alpha-MnSe | r²SCAN+U | mean linear thermal expansion at 300 K in the full quasi-harmonic approximation by r2SCAN+U: 18.8 10⁻⁶/K | share of the positive part of the expansion at 300 K that modes with a negative Grüneisen parameter cancel, by r2SCAN+U: 0.00 %
Bi$_5$GaF$_6$ in R32, wavelength: 193 | HSE06 with independent particles, at long wavelengths | long-wave refractive index by independent particles on HSE06's bands: 3.17 | long-wave birefringence by independent particles on HSE06's bands: 0.677
YPt$_2$B$_2$C in I4/mmm | DFT-PBEsol | logarithmic mean energy of the phonons that couple: 18.5 meV | London penetration depth without defects: 56 nm | coherence length without defects: 19 nm | spread of the superconducting gap over the Fermi surface: 52 % | product of λ and the phonons' mean square energy: 1518 meV²
BaMgZn$_4$ in P6/mmm, (10-12)-oriented surface | DFT (r2SCAN) | work function: 3.1 eV
Li$_{15}$Al$_2$N$_2$ in P3m1, spin polarisation off | DFT (r2SCAN) | volume: 19 Å³ per atom
Pb$_4$HfTi$_3$O$_{12}$ in R-3m | hybrid DFT (HSE06) | formation energy: -2.2 eV per atom
Ba$_2$AlNbO$_6$ in Fm-3m | hybrid DFT (HSE06) | calculated band gap: 4.5 eV
Tl$_3$AsS$_3$ in R3m | r²SCAN+rVV10 | bulk modulus: 26 GPa
Ru$_3$OsGa$_4$Al$_4$ in P4mm | DFT (r2SCAN) | volume: 14 Å³ per atom
ZnSb2O6 in P42/mnm | AMSET (r²SCAN's bands fitted to HSE06's, with spin-orbit coupling) | mobility of electrons at 300 K by AMSET: 227 cm²/(V s) | peak power factor with electrons at 300 K by AMSET: 3.6 μW/(cm K²) | Seebeck coefficient with 10¹⁹ electrons per cm³ at 300 K by AMSET: -118 μV/K | peak figure of merit with electrons at 300 K for an assumed lattice: 0.09 | mobility of electrons at 300 K by AMSET along the second-best axis: 210 cm²/(V s) | rate at which polar phonons scatter electrons in the pure crystal at 300 K: 27.5 per ps; vs experiment: electron mobility 34.7 cm²/(V s) (single crystal, 5.3e+17 carriers per cm³, 295 K, Hall mobility, Hall effect and resistivity in a PPMS)
GeSiO$_4$ in Cmmm, temperature: 300 | Boltzmann equation in PET-MAD, on a structure that the potential relaxed and DFT didn't | share of the lattice thermal conductivity that is tunnelling between modes at 300 K by the Boltzmann equation in a learned potential: 0.60 % | share of the heat-carrying phonons' scattering that is by four-phonon collisions at 300 K by the Boltzmann equation in a learned potential: 2.2 % | free path beyond which half of the heat is carried at 300 K by the Boltzmann equation in a learned potential: 59.5 nm | lattice thermal conductivity along a at 300 K by the Boltzmann equation in a learned potential: 36.60 W/(m K) | lattice thermal conductivity along b at 300 K by the Boltzmann equation in a learned potential: 47.98 W/(m K) | lattice thermal conductivity along c at 300 K by the Boltzmann equation in a learned potential: 63.33 W/(m K)
AgInTeSe in I2$_1$2$_1$2$_1$, gap: HSE06, wavelength: 248, period: 100, width: 30, height: 150 | r²SCAN+D4 with the gap of HSE06, with independent particles | film's refractive index n at 248 nm: 2.71 | film's extinction coefficient k at 248 nm: 1.54